Simulation summary

When a copper-for-gold substitution in tetragonal NiAu2In (P4/mmm) (1-in-16 replacement) is calculated with PET-OMat-S (machine-learned potential), the energy of substitution is 0.1 eV.
When a fluorine-for-carbon substitution in NaCl-type hafnium monocarbide (1-in-16 replacement) is calculated with DFT-PBEsol (remark: doubtful), the energy of substitution is -2.9 eV.
When monoclinic ordered AgAl0.5In0.5Se2 (C2) is calculated with hybrid DFT (HSE06), the enthalpy of mixing ΔH_mix from the I-42d end members AgInSe2 and AgAlSe2 is 0.757 meV/atom.
We ran EAM (force field) on tetragonal AuAg4 (I4/m) and found that its atomic volume is 17 Å³ per atom.
When a magnesium-for-lithium substitution (site 3 of 3) in monoclinic lithium orthotantalate (Li3TaO4) (P2/c) (1-in-12 replacement) is calculated with DFT (LDA) (remark: doubtful: it includes the strain energy of another functional's geometry), the energy of substitution is 1.1 eV.
We ran DFT-PBEsol on a bromine-for-tellurium substitution in tetragonal Sc5SbTe4 (I4/m) (1-in-12 replacement) and found that its density of states N(E) averaged over approximately EF ± 0.4 eV is 0.713 states/eV per atom.
We ran PBEsol+SOC on hexagonal FeGe (P6/mmm) and found that its computed bandgap energy is 0.0 eV. When it is measured, the band gap is 0 eV (hexagonal kagome (CoSn type), metallic, no gap).
When a neutral hafnium monovacancy in tetragonal ordered Hf0.5Zr0.5AuGe2 (P4mm) (supercell of 32 atoms) is calculated with DFT (r2SCAN), the density of states N(E) averaged over approximately EF ± 0.4 eV is 0.413 states/eV per atom.
When tetragonal CoNi5Cu4(110) (P4/mmm) (slab thickness = 7.0 Å) is calculated with WC, the net magnetization is 0.4 μ_B/atom.
When a neutral Ni vacancy (site 2 of 3) in SrLa2Ni9 (R-3m) (36-atom cell) is calculated with hybrid DFT (HSE06) (remark: doubtful: the average over energy may be far from the value at the Fermi level itself, and can even change the other way), the density of states N(E) averaged over approximately EF ± 0.4 eV is 0.347 states/eV per atom.
When a neutral Ti-on-Hf antisite in HfWTi3C5 (R3m) (40-atom cell) is calculated with r2SCAN+SOC, the density of states N(E) averaged over approximately EF ± 0.4 eV is 0.235 states/eV per atom.
We ran DFT-PBEsol on monoclinic La2Fe2Al2C(010) (C2/m) (slab thickness = 4.2 Å) and found that its WF is 3.6 eV.
When orthorhombic IrPTe(010) (Pmn21) (slab thickness = 19.6 Å) is calculated with DFT-PBEsol, the WF is 4.8 eV.
We ran DFT (r2SCAN) on monoclinic UCrO4(001) (P21/c) (slab thickness = 10.7 Å) (remark: doubtful) and found that its net magnetization is 0.5 μ_B/atom.
We ran DFT (r2SCAN) on a neutral gallium monovacancy (next to 7 Rh and 1 Ru) in trigonal RuRh2Ga3 (P-3m1) (supercell of 36 atoms) (remark: doubtful) and found that its density of states N(E) averaged over approximately EF ± 0.4 eV is 0.320 states/eV per atom.
We ran hybrid DFT (HSE06) on neutral gold on the copper site in cubic LaAuCu4 (F-43m) (supercell of 24 atoms) and found that its density of states N(E) averaged over approximately EF ± 0.4 eV is 0.357 states/eV per atom.
When a chromium-for-gallium substitution in rhombohedral lanthanum gallate (R-3c) (1-in-8 replacement) is calculated with hybrid DFT (HSE06), the computed largest energy gap near the Fermi level is 5.177 eV, the computed HOMO-LUMO energy gap ΔEHL is 5.177 eV, the net magnetic moment of the simulation cell (spin only) is 3 Bohr magnetons and the largest on-site spin moment is 2.561 Bohr magnetons. When undoped LaGaO3 (orthorhombic perovskite, Pnma) is measured, the band gap is 4.4 eV.
We ran DFT (r2SCAN) on a neutral cadmium monovacancy (site 2 of 2) in tetragonal ordered Cd0.8Zn0.2Te (I-4m2) (supercell of 30 atoms) (remark: doubtful: the moment doesn't fit the electron count, so bands are partly filled on this k-mesh) and found that its net magnetic moment of the simulation cell (spin only) is 1.187 Bohr magnetons and its largest on-site spin moment is 0.140 Bohr magnetons.
When a lanthanum-for-barium substitution in orthorhombic Ba2Pd3Ga4Sn (C222) (1-in-6 replacement) is calculated with DFT-PBEsol, the unit cell dimension a is 6.227 Å, the b is 6.309 Å, the lattice constant c is 10.82 Å, the mean dopant–neighbour distance over the 17 closest atoms is 3.421 Å and the atomic volume change ΔΩ/Ω0 is -1.342 %.
We ran optB88-vdW on a neutral hydrogen interstitial in hexagonal Zr6RuSn2 (P-62m) (supercell of 27 atoms) and found that its density of states N(E) averaged over approximately EF ± 0.4 eV is 0.972 states/eV per atom.
When neutral interstitial tantalum in rhombohedral TiTa2VC3 (R3m) (supercell of 28 atoms) is calculated with MS-PBEl, the density of states N(E) averaged over approximately EF ± 0.4 eV is 0.439 states/eV per atom.
When a platinum-for-palladium substitution in monoclinic La2PdGe2 (C2/m) (1-in-6 replacement) is calculated with N12, the density of states N(E) averaged over approximately EF ± 0.4 eV is 0.694 states/eV per atom.
When a ruthenium-for-titanium substitution in tetragonal PTO (1-in-8 replacement) is calculated with DFT (r2SCAN) (remark: doubtful), the largest on-site spin moment is 1.089 Bohr magnetons.
When CoRuCu10 (Cm) is calculated with DFT (r2SCAN), the density ρ is 9.397 g/cm3, the average distance from each atom to its closest neighbor is 2.502 Å, the unit cell dimension a is 5.019 Å, the b is 8.392 Å, the lattice constant c is 6.757 Å and the β angle of the conventional unit cell is 98.97 degrees.
We ran BLYP on a silver-for-magnesium substitution in geikielite (magnesium metatitanate) (R-3) (1-in-8 replacement) and found that its net magnetic moment of the simulation cell (spin only) is 1 Bohr magnetons and its largest on-site spin moment is 0.400 Bohr magnetons.
We ran r2SCAN+SOC on orthorhombic LaCuHf2N4 (Cmcm) and found that its formation enthalpy is -1.5 eV/atom.
We ran DFT (r2SCAN) on neutral strontium on the calcium site (next to 4 Au, 8 Ca and 1 Sr) in tetragonal SrCa2Au (P4mm) (vs. pure elements, 32 atoms/cell) (remark: doubtful: it includes the strain energy of another functional's geometry) and found that its energy of formation is 0.2 eV.
We ran DFT-PBEsol on rhombohedral Rh2Co4Pt(11-20) (R3m) (slab thickness = 5.2 Å) and found that its net magnetization is 1.4 μ_B/atom.
We ran DFT-PBEsol on a neutral boron monovacancy (9-fold site) in orthorhombic W3CoB3 (Cmcm) (supercell of 42 atoms) and found that its density of states N(E) averaged over approximately EF ± 0.4 eV is 0.453 states/eV per atom.
When Pt2Al3 (P-3m1) is calculated with HSE12s, the density of states N(E) averaged over approximately EF ± 0.4 eV is 0.163 states/eV per atom.
When monoclinic Ca2AlBiO6(010) (P21/c) (slab thickness = 8.4 Å) is calculated with DFT (LDA), the valence band maximum below the vacuum level is 6.2 eV.
When tetragonal TiNbMo2 (P4/mmm) is calculated with DFT (r2SCAN), the density of states N(E) averaged over approximately EF ± 0.4 eV is 1.149 states/eV per atom.